According to HSE06@PBE, SnZnO₂ [P4mm] (under an applied pressure of 4 GPa) has a theoretical band gap of 1.50 eV.
According to PBE+D3(BJ), PbCdI₄ [P3m1] has a theoretical band gap of 1.92 eV.
At the revPBE level, Nb₂Ge₃C₅ [R3m] (keeping the Nb₂Si₃C₅ lattice) shows a theoretical band gap of 0.00 eV.
According to PBE0, GaB2N2P [P3m1] (on the lattice of AlB2N2P) has a theoretical band gap of 2.14 eV.
Measurements on Ga3AlN4 (alloy, P63mc) find a band gap of 3.95 eV (film, 106 nm, 300 K, spectroscopic ellipsometry). At the HSE06@PBE level, Ga3AlN4 [Pm] shows a theoretical band gap of 3.47 eV.
At the WC level, In₄Al₄NP₇ [Cm] (keeping the Ga₄Al₄NP₇ lattice) (remark: doubtful: the gap is so narrow that the bands may be crossed or inverted) shows a theoretical band gap of 0.05 eV.
According to DFT-LDA, NaTaSO2 [P4/mmm] (-2% biaxial strain in the (110) plane) has a theoretical band gap of 1.21 eV.
According to r2SCAN meta-GGA, HfNbPtSe₆ [P3m1] has a theoretical band gap of 0.00 eV.
According to WC, Ti2NbCN2 [Immm] has a theoretical band gap of 0.00 eV.
According to r2SCAN meta-GGA, K2TaVO6 [Fm-3m] (on the lattice of K2TaNbO6) has a theoretical band gap of 0.81 eV.
According to HSE06 hybrid DFT, SrMn₂BiO₆ [I4mm] (ferromagnetic) has a theoretical band gap of 0.00 eV.
According to PBEsol+D3(BJ), SbGaSeTe₂ [R3m] has a theoretical band gap of 0.00 eV.
According to GW (G0W0 from PBE), W₄S₄Se₃Te [Pm] has a theoretical band gap of 1.27 eV.
According to HSE06@PBE, MgGeO2 [P4mm] has a theoretical band gap of 2.26 eV.
At the DFT (PBEsol) level, TaVO5 [Pm] (at 3 GPa) shows a theoretical band gap of 0.80 eV.
As measured, unstrained BP (F-43m) has a band gap of 2.0 eV (298 K). At the r²SCAN+D3(BJ)-ATM level, zinc-blende boron monophosphide ((001) biaxial strain, ε = +1.5%) shows a theoretical band gap of 1.10 eV.